First-principles data

[PBEsol] AlBAs2 (R3m), (11-20) surface, 7.4 Å film: average distance from each atom to its closest neighbor = 2.148 Å, distance between the top and bottom atomic planes of the slab = 6.546 Å, minimum nearest-neighbour distance = 2.047 Å
[LDA] ZnZr2 (I4/mmm), neutral N_{i} center, Zn-rich limit, 27-atom supercell: formation enthalpy = -3.6 eV
[PBE] PtTe2 (P-3m1), (11-20) surface, 8.1 Å film: density of states within about 0.2 eV of the Fermi energy = 0.629 states/eV per atom
[LDA] MoPAs(010) surface (Cmc21), film 11.6 angstroms in thickness: density of states within about 0.2 eV of the Fermi energy = 0.358 states/eV per atom
[optB88-vdW] ZrVN2 (P-3m1), Ta_{Zr} center, -4.5% biaxial strain in the (0001) plane (indexed on the ordered cell), 1 in 9 (remark: doubtful: it includes the strain energy of another functional's geometry): substitution energy = 0.2 eV
[PBE+D3(BJ)] NbW3S4Se4 (P3m1), neutral Se vacancy (site 1 of 4), 36-atom cell: density of states within about 0.4 eV of the Fermi energy = 0.217 states/eV per atom
[PBE] MnCoP(010) surface (Pnma), film 3.4 angstroms in thickness: total magnetic moment per atom = 1.1 Bohr magnetons per atom
[PBE] VO2, (100)-oriented slab, ca. 9 Å thick: density of states within about 0.2 eV of the Fermi energy = 0.409 states/eV per atom, spin polarization around the Fermi energy = 98.01 %, largest local spin magnetic moment μ_spin = 1.002 Bohr magnetons
[PBEsol] MgSiO3 perovskite, neutral Va_{O} center (3-fold site), calculated in a cell of 40 atoms: max. displacement of host atoms = 0.116 Å
[PBE] Ga2Al3As3Sb2(010) surface (Cm), film 6.3 angstroms in thickness: surface energy = 0.6 J/m^2
[LDA] CdI2-type PtSe2, two-dimensional structure, 1L: E_vac − E_CBM = 4.6 eV
[PBEsol] CSi3(11-20) surface (R3m), film 6.6 angstroms in thickness: surface energy = 1.1 J/m^2
[SevenNet-0 (machine-learned potential)] CoRhAl (P3m1): V/N = 14 Å³ per atom
[PET-OMat-S+D3(BJ) (machine-learned potential)] LaAlO3 (I4/mcm): V/N = 11 Å³ per atom; vs expt.: LaAlO3 (Pm-3m): volume 11.08 Å³/atom (diffraction)
[r²SCAN] NaFeO2 (C2/m), Ca substituting for Na, 1 in 8 (remark: doubtful: the moment doesn't fit the electron count, so bands are partly filled on this k-mesh): net magnetic moment of the simulation cell (spin only) = 0.663 Bohr magnetons, largest local spin magnetic moment μ_spin = 4.056 Bohr magnetons
[PBE] ZrTiGe2O8 (Immm), Al_{Ge} center, 1 in every 6 substituted: a = 6.013 Å, lattice constant b = 6.529 Å, c-axis lattice parameter = 6.634 Å, average distance from the impurity site to the 6 nearest atoms = 1.956 Å, relative change in volume per atom = -0.208 %
[PBE] Sc3Cu2AuSi3 (Amm2): V/N = 16 Å³ per atom
[PBE] TiSSe (P63mc), two-dimensional structure, 3-layer (remark: doubtful): IP = 6.1 eV
[PBEsol] MgCd2O3 (Cm): V/N = 15 Å³ per atom
[r²SCAN] WRuN2 (P3m1), neutral C_{i} center, calculated in a cell of 32 atoms: density of states within about 0.4 eV of the Fermi energy = 0.426 states/eV per atom
[PET-MAD-S 1.6 (machine-learned potential)] La7RuPdTe2 (Cm): enthalpy of formation = -0.9 eV/atom
[PBEsol] NbN, (10-10)-oriented slab, roughly 10 Å in thickness, outermost Nb sites occupied by Mo: work function Φ = 3.8 eV
[PBE] NbCoPb (F-43m): wavenumber of the lowest-lying optical phonon at the Brillouin zone centre (negative if imaginary) = 175.3 cm-1
[HSE06] Zn2GaAl3O8 (R-3m): calculated largest gap near EF = 5.226 eV, calculated occupied-unoccupied gap = 5.226 eV
[LDA] ScAlO3 (R3c), (11-20) surface, 5.1 Å film (remark: doubtful: it includes the strain energy of another functional's geometry): surface energy = 1.8 J/m^2
[PBEsol] K4ZnAs2(11-20) surface (R-3m), film 8.5 angstroms in thickness: IP = 2.9 eV
[WC] MgSn3Se4 (Pm-3m): B0 = 57 GPa
[WC] CdZnTe2(11-20) surface (P3m1), film 11.3 angstroms in thickness: IP = 5.4 eV
[PBE] Al2Ga2PAs2Sb (P2): density = 4.214 g/cm^3, average distance from each atom to its closest neighbor = 2.472 Å, a = 5.801 Å, lattice constant b = 5.801 Å, c-axis lattice parameter = 5.808 Å, conventional unit-cell parameter β = 90.08 degrees
[PBEsol] SiGeO4 (I41md): enthalpy of formation = -2.3 eV/atom
[HSE06] Ge2IBr3, sheet (remark: doubtful: it includes the strain energy of another functional's geometry): mixing enthalpy ΔH_mix with respect to GeI2 and GeBr2 in the same 2D structure = 3.317 meV/atom
[PBE] HfMoC (Pnma), neutral Va_{Mo} center, calculated in a cell of 24 atoms: density of states within about 0.4 eV of the Fermi energy = 0.583 states/eV per atom